Compound  Symmetry  Case  Method  Remark  Calculated smallest valence-to-conduction band gap at the same k-point [eV]  experiment
SiO2  P3_121  -  HSE06@PBE  -  8.147  SiO2 (P42/mnm): optical gap = 8.75 eV (single crystal, 290 K, optical absorption threshold)
AsAlO3  R3m  at 4.5 GPa  GW (G₀W₀@PBE)  -  6.251  -
HfSSe  P3m1  +1% biaxial strain in the (0001) plane, other dimensions held  B3PW91  -  2.843  -
zinc-blende HfC  -  +2.4% uniaxial strain along [111]  PBE0@PBE  doubtful: the step to a band edge, which was taken from another method's bands, may not hold here  1.498  -